First-principles data

## orthorhombic potassium iodide (KI) (Immm), tellurium substitutional on iodine (Te_I), doped at 1 in 16, biaxially strained by -2.25% in the (110) plane
SevenNet-l3i5 (machine-learned potential) results
substitution energy E_sub: 2.1 eV

## trigonal Cd2 Hg1 Se1 Te2 (P3m1), manganese substitutional on cadmium (Mn_Cd) (next to 1 Se and 3 Te), 1 of 8 replaced
DFT (r2SCAN) results
remark: doubtful: the moment doesn't fit the electron count, so bands are partly filled on this k-mesh
net spin magnetic moment per cell: 4.89 μ_B
max. atomic spin moment ms: 4.358 μ_B

## cubic YSn3, (111) face, thickness t = 10.7 Å
PET-OMAD-S (machine-learned potential) results
surface energy σ: 0.5 J m⁻²

## alpha-calcium, (110) face, thickness t = 9.6 Å
WC results
remark: doubtful: it includes the strain energy of another functional's geometry
surface energy σ: 0.6 J m⁻²

## orthorhombic Ge3 Sn1 (Pmn2_1)
PET-OMat-S (machine-learned potential) results
enthalpy of formation: 0.0 eV per atom

## 2H-tin(IV) sulfide, 2D sheet, number of layers: 3
PET-OMAD-S+D3(BJ) (machine-learned potential) results
cleavage energy Ecl: 0.5 J m⁻²

## C14 Mg2Y (P63/mmc)
DFT (r2SCAN) results
DOS near EF (about ±0.4 eV): 0.935 states/eV per atom

## orthorhombic zirconium diarsenide (ZrAs2) (Pnma), phosphorus substitutional on arsenic (P_As) (7-fold site), 1 of 16 replaced
optB88-vdW results
DOS near EF (about ±0.4 eV): 0.184 states/eV per atom

## monoclinic Lu1 O14 Sc5 Ta2 (C2)
DFT (PBE) results
remark: doubtful: it includes the strain energy of another functional's geometry
Lu3TaO7–Sc3TaO7 mixing energy (C2221 endmembers as reference): -12.41 meV per atom

## monoclinic Sb3 Sc1 Te6 (Cm), neutral vacancy on the tellurium sublattice (V_Te) (site 4 of 6), calculated in a cell of 30 atoms
PBE+D3(BJ) results
mean outward NN displacement Δr around the defect: -0.211 Å
maximum host-atom displacement: 0.222 Å

## trigonal Pb2 S1 Se1 (P3m1)
DFT (LDA) results
remark: doubtful: it includes the strain energy of another functional's geometry
enthalpy of formation: -0.5 eV per atom

## L11 PtCu (R-3m), (11-20) face, thickness t = 5.5 Å
DFT (PBE) results
⟨dNN⟩: 2.594 Å
distance between the top and bottom atomic planes of the slab: 4.015 Å
shortest interatomic distance d_min: 2.577 Å

## hcp Sr (P63/mmc)
DFT (PBE) results
calculated Eg: 0.0 eV
experiment: Sr (fcc, Fm-3m): band gap = 0 eV (a metal, no gap)

## Ga3As2P (I-4m2), (100) surface, 4.0 Å film
DFT (PBEsol) results
calculated direct gap Eg,dir: 1.533 eV

## tetragonal Ga2 Na1 Te4 Tl1 (I422)
PET-MAD-S 1.6 (machine-learned potential) results
atomic volume: 30 Å^3/atom

## rhombohedral Al2 As1 P1 (R3m), (11-20) face, thickness t = 7.9 Å
DFT (PBE) results
electron affinity (EA): 4.4 eV

## Sc2AlN3 (C2/m), (001) surface, 17.7 Å film
DFT (r2SCAN) results
⟨dNN⟩: 2.085 Å
distance between the top and bottom atomic planes of the slab: 16.37 Å
shortest interatomic distance d_min: 2.014 Å

## monoclinic Ge1 Si1 Sn1 (C2/m)
PET-OMat-S (machine-learned potential) results
atomic volume: 26 Å^3/atom

## orthorhombic Au3 Bi1 (Pmmn), (001) face, thickness t = 12.3 Å
PBE+D4 results
remark: doubtful: it includes the strain energy of another functional's geometry
surface energy σ: 0.8 J m⁻²

## tetragonal In1 K1 Te2 (I4/mcm)
DFT (PBEsol) results
atomic volume: 33 Å^3/atom
experiment: volume = 33.53 Å³/atom (diffraction)

## 2H-silicon carbide (P6_3mc), (10-10) face, H-capped slab of thickness 10.7 Å
hybrid DFT (HSE06) results
electron affinity (EA): 1.9 eV

## monoclinic zirconium orthosilicate (ZrSiO4) (P2)
r2SCAN+D3(BJ)-ATM results
calculated Eg: 5.1 eV
experiment: ZrSiO4 (body-centred tetragonal, I41/amd): band gap = 6.5 eV (approximate)

## Zn2GaAl3O8 (P1), neutral Al-on-Zn antisite (site 1 of 2), 28-atom cell, from the pure elements
MACE-MPA-0 (machine-learned potential) results
energy of formation: -3.0 eV

## CuPt-ordered InGaP2 (R3m), (11-20) surface, 4.0 Å film
PET-OMat-S (machine-learned potential) results
surface energy σ: 0.5 J m⁻²